r2SCAN run on SrAgF4 [I4/mcm, No. 140] finished: volume = 15.4 Å³ per atom
PBEsol run on alpha-ThSi2-type strontium disilicide finished: volume = 22.0 Å³ per atom; vs measured: volume = 22.63 Å³/atom (diffraction)
r2SCAN run on FeRh3Al2 [P4/mmm, No. 123], -3% uniaxial strain along [100] (remark: without LO-TO splitting) finished: highest zone-center phonon = 386 cm⁻¹
PBEsol+DMFT run on Sc2Mn3RuSi4 [C222] finished: largest lasting moment of a d shell in the paramagnet = 2.562 μB, largest instantaneous moment of a d shell = 2.953 μB
PET-MAD-S 1.6 (machine-learned potential) run on Ag5BiF8 [C2/m, No. 12], on the lattice of Ag5InF8 (remark: without LO-TO splitting) finished: highest zone-center phonon = 422 cm⁻¹
r2SCAN run on ScAgSe2 [P3m1, No. 156] finished: electron effective mass = 0.89 electron masses
PBEsol run on zinc-blende HgSe [F-43m], +1% biaxial strain in the (110) plane finished: lowest optical phonon at the zone centre (negative if imaginary) = 120.2 cm⁻¹
r2SCAN run on ordered K0.5Na0.5MgSi2O5F [C2/m, No. 12], -4.5% uniaxial strain along [100] finished: lowest optical phonon at the zone centre (negative if imaginary) = 77.97 cm⁻¹, mean electronic relative permittivity = 2.375, long-wavelength refractive index (mean over directions) = 1.541